- Te (C2): PBE+D3(BJ) volume 32 Å³ per atom [measured: Te (P3121): volume 34.00 Å³/atom (diffraction)]
- As1 Co2 S2 Sb1 (P21): DFT (PBEsol) (remark: doubtful) electron effective mass 3.91 m_e
- SnSiO4 (Cmmm), neutral Sn vacancy, under +1.5% of biaxial strain in the (001) plane ({001} on the underlying tetragonal axes), 24-atom cell, from the pure elements: r2SCAN meta-GGA (remark: doubtful: it includes the strain energy of another functional's geometry) E_form 9.9 eV
- Bi1 S1 Sb1 Te2 (R3m): PET-MAD-S 1.6+D3(BJ) (machine-learned potential) Voigt–Reuss–Hill shear modulus 17.40 GPa, isotropic Young's modulus in the Voigt–Reuss–Hill (VRH) scheme 44.42 GPa, elastic stiffness constant C11 69.49 GPa, elastic stiffness constant C12 23.68 GPa, elastic stiffness constant C13 22.34 GPa, elastic stiffness constant C33 36.91 GPa
- BaFe2S4 (I4/m), (100) surface, 10.9 Å film: PET-OMat-S (machine-learned potential) surface energy 0.2 J/m²
- Pt1 Y2 Zn1 (P4/mmm), (1 1 0)-oriented surface, 10.1-Å-thick slab: DFT (PBE) average nearest-neighbor distance 2.921 Å, vertical distance between the film's topmost and bottommost nuclei 7.555 Å, shortest interatomic distance 2.851 Å
- YPtSb (F-43m), V substituting for Y, 12.5% V: DFT (PBE) (remark: doubtful: the moment doesn't fit the electron count, so bands are partly filled on this k-mesh) calculated largest gap near E_F 0.318 eV, calculated electronic gap between occupied and empty levels 0.000 eV [measured: undoped YPtSb (F-43m): band gap 0.16 eV (high-temperature resistivity)]
- Ca1 O3 Zr1 (P3m1), (11-20)-oriented surface, 5.3-Å-thick slab: DFT (PBE) IP 5.0 eV
- H2 Ti1 Zr1 (P-4m2): DFT (PBE) DOS within ~0.4 eV of E_F 0.644 states/eV per atom
- Ge1 Ni1 Pd1 Si1 (Pmc21), (0 1 0)-oriented surface, 6.1-Å-thick slab: DFT (PBE) average nearest-neighbor distance 2.373 Å, vertical distance between the film's topmost and bottommost nuclei 4.762 Å, shortest interatomic distance 2.339 Å
- Ta1 V2 W3 (Cmmm): DFT-LDA B_0 274 GPa
- O2 Si1 (Pna21), (1 0 0)-oriented surface, 10.2-Å-thick slab: DFT-LDA IP 7.2 eV [measured: O2 Si1 (amorphous): ionisation energy 9.4 eV]
- Bi2 Sb4 Se2 Te7 (Cm), 2D sheet, number of layers: 2: PBE+D3(BJ) average nearest-neighbor distance 2.978 Å, thickness t measured between outermost atomic centres 17.43 Å, average interlayer spacing 9.977 Å
- Au3 In1 (Pmmn): DFT (PBEsol) DOS within ~0.4 eV of E_F 0.306 states/eV per atom
- Ge2 Hf3 (P4/mbm), (1 0 0)-oriented surface, 10.6-Å-thick slab: DFT (PBEsol) average nearest-neighbor distance 2.680 Å, vertical distance between the film's topmost and bottommost nuclei 9.205 Å, shortest interatomic distance 2.587 Å
- Al3 Ga1 N4 (Cm), (0 1 0)-oriented surface, 7.9-Å-thick slab: HSE06@PBE calculated VBM–CBM gap 3.6 eV [measured: Al0.75Ga0.25N (alloy, wurtzite, P63mc): band gap 5.25 eV (film, 300 K, deep-UV photoluminescence)]